rigid-ion Morse (force field) gives ZrTiO4 (Cmmm, No. 65) ((001) biaxial strain, ε = +1%) a volume of 11.8 Å³ per atom.
DFT-PBE gives K2AuTlI6 (P4/mmm, No. 123) a volume of 44.2 Å³ per atom.
DFT-PBEsol predicts that Cd3Be3S5Se (Cm, No. 8) has a volume of 19.7 Å³ per atom.
SevenNet-0 (machine-learned potential) predicts that Sr2PdMgO4 (P4/mmm) has a volume of 18.2 Å³ per atom.
PET-OMat-S (machine-learned potential) predicts that GeSiO4 (P6_3, No. 173) (at p = 6 GPa) has a volume of 15.1 Å³ per atom.
DFT-PBEsol gives BaSeO4 (F-43m, No. 216) (at p = 2.5 GPa) a volume of 17.3 Å³ per atom. In experiments on BaSeO4 (Pnma) at ambient pressure, the volume is 15.63 Å³/atom (293 K, diffraction).
GFN1-xTB (tight binding) gives Ti2HfO5 (Cm) (+2.4% biaxial strain in the (001) plane) a volume of 11.0 Å³ per atom.
PW91 predicts that Ga6P3As2Sb (P3m1) has a volume of 23.7 Å³ per atom.
PBE+D3(BJ) predicts that TaMo3S8 (Imm2, No. 44) (uniaxial strain ∥ [001]: -0.5%) has a volume of 17.5 Å³ per atom.
PET-OMat-S (machine-learned potential) predicts that CoNi2B3 (C2/m) has a volume of 7.9 Å³ per atom.
DFT-PBEsol predicts that Tl4AsF (R-3m, No. 166) has a volume of 25.5 Å³ per atom.
PET-MAD-S 1.6 (machine-learned potential) gives Mg2Zn3O5 (R3m, No. 160) ((11-20) biaxial strain, ε = -1.5%) a volume of 11.6 Å³ per atom.
DFT-PBEsol gives ZrVC2 (R-3m) a volume of 10.7 Å³ per atom.
PW91 gives Pb2SnCd2S5 (R3m, No. 160) a volume of 24.0 Å³ per atom.
DFT (LDA) gives B2 ZnTi (Pm-3m) a volume of 14.3 Å³ per atom.
GFN1-xTB (tight binding) gives Ga7AlN8 (Cm) (-1.5% uniaxial strain along [010]) a volume of 12.8 Å³ per atom.